Computed values

orthorhombic platinum silicide, Pb substitutional on Si, 12.5% Pb-doped by HSE06 hybrid DFT -> density of states N(E) averaged over approximately E_F ± 0.4 eV 0.204 states/eV per atom
Ge1 Hf3 in P1, Ga substitutional on Ge, 1 of 8 replaced by PET-MAD-S 1.6 (machine-learned potential) -> substitution energy 0.80 eV
Ag1 Pt2 Sc4 Zn1 in R3̄m, (112̄0) surface, film 4.7 angstroms in thickness by SevenNet-0 (machine-learned potential) -> E_surf 1.07 J/m^2
Sc2 Si1 Zn2 in C2/m by DFT (PBEsol) -> density of states N(E) averaged over approximately E_F ± 0.4 eV 0.639 states/eV per atom
Y3ScO in R-3m, N substituting for O, 1 in 7 by MACE-MPA-0 (machine-learned potential) -> substitution energy 2.71 eV
Nb3 Se4 in P6₃/m, Te substitutional on Se (6-fold site), 1 of 24 replaced by HSE06 hybrid DFT -> density of states N(E) averaged over approximately E_F ± 0.4 eV 0.289 states/eV per atom
Ba1 Mg1 O2 in Pnma, (010) surface, film 8.7 angstroms in thickness by BEEF-vdW -> electron affinity χ 2.21 eV
N3 Ti2 Zr1 in P3̄m1, neutral H interstitial defect, 48-site supercell by DFT-LDA -> density of states N(E) averaged over approximately E_F ± 0.4 eV 0.383 states/eV per atom
Ru2PtGa3 in P4/mmm by BEEF-vdW -> density of states N(E) averaged over approximately E_F ± 0.4 eV 0.491 states/eV per atom
scandium monosilicide in Pnma by WC -> density of states N(E) averaged over approximately E_F ± 0.2 eV 0.518 states/eV per atom
Al3 As1 Sb2 in P6₃mc, (101̄0) surface, film 11.0 angstroms in thickness by rSCAN -> electron affinity χ 4.03 eV
WMo4Se10 in Cm, sheet, 1 layer by r2SCAN+SOC -> directionally averaged hole effective mass (harmonic mean) 0.509 m0
Au2 Ho1 in I4/mmm by r2SCAN meta-GGA -> largest on-site spin moment 3.556 μ_B [measured: ordered moment = 6.4 μB (for Ho, neutron powder diffraction)]
Ge2 Sn1 Te3 in P2₁/m by MACE-MPA-0 (machine-learned potential) -> formation energy from the elements -0.13 eV atom⁻¹
zirconium monogermanide in Cmcm by PET-MAD-S 1.6 (machine-learned potential) -> formation energy from the elements -0.87 eV atom⁻¹
F5 In1 Zn1 in C2/c, neutral antisite In on the Zn sublattice, 28-atom simulation cell, with respect to the elemental phases by r2SCAN meta-GGA -> defect formation enthalpy ΔH_f 1.30 eV
At1 K2 La1 O6 in Fm3̄m, (110) surface, film 9.2 angstroms in thickness by r2SCAN meta-GGA -> electron affinity χ 5.22 eV
Mg1 O3 Zn2 in P3̄m1, (101̄0) surface, film 7.8 angstroms in thickness by rigid-ion Morse (force field) -> E_surf 3.03 J/m^2
Mn5Cr3Co4Ge4 in P-43m by DFT (PBEsol) (remark: doubtful) -> reflectivity at 589 nm 64.03 %, 589 nm refractive index 4.899, extinction coefficient at 589 nm 4.436, 193 nm refractive index 1.733, extinction coefficient at 193 nm 2.038
Ag2 Al1 Y4 Zn1 in R3̄m, (101̄0) surface, film 5.8 angstroms in thickness by PET-OMat-S (machine-learned potential) -> E_surf 1.04 J/m^2
Ca2 Ge1 Pt2 in Fdd2 by r2SCAN meta-GGA -> a-axis length 9.796 Å, lattice parameter b 15.70 Å, c lattice constant 5.557 Å
Nb1 Ni2 in I4/mmm, (001) surface, film 7.8 angstroms in thickness by WC -> density of states N(E) averaged over approximately E_F ± 0.2 eV 1.028 states/eV per atom
H4 I8 La1 Sc3 in Imm2 by rVV10 -> mixing enthalpy with respect to P63/mmc LaHI₂ and P63/mmc ScHI₂ 24.94 meV per atom
Ca2AgIn5 in I4/mmm, neutral In-on-Ag antisite, 32-atom cell by HSE03 -> density of states N(E) averaged over approximately E_F ± 0.4 eV 0.408 states/eV per atom
La4PdZn in P4/mcc, (101) surface, 4.7 Å film by PET-OMAD-S (machine-learned potential) -> E_surf 0.68 J/m^2
Ti2V10Cr3Mo in Pmmm by HISS -> density of states N(E) averaged over approximately E_F ± 0.4 eV 0.934 states/eV per atom, mixing enthalpy with respect to I4/mmm TiV₅Mo₂ and I4/mmm TiV₅Cr₂ -0.145 meV per atom
Rh1 Sc3 in Pnma, Ti substitutional on Sc (12-fold site), 1 of 24 replaced by HSE06 hybrid DFT -> density of states N(E) averaged over approximately E_F ± 0.4 eV 0.612 states/eV per atom
Ag1 Au2 Zn4 in R3̄m, (0001) surface, film 13.8 angstroms in thickness by r2SCAN meta-GGA (remark: doubtful) -> electron work function 4.18 eV
D019 Ni₃Sn, Au substitutional on Sn, 1 of 6 replaced by WC -> density of states N(E) averaged over approximately E_F ± 0.4 eV 1.199 states/eV per atom
Al1 In3 P4 in R3̄m, (112̄0) surface, film 9.5 angstroms in thickness by r2SCAN+D4 -> E_surf 0.77 J/m^2
In2 La1 Pd4 in I4/mmm by DFT (PBEsol) -> volume per atom 18.7 Å3/atom
Cu2ZnGeTe4 in I-42m, Ta substituting for Cu, 1 in 8 by DFT (PBEsol) -> substitution energy 2.09 eV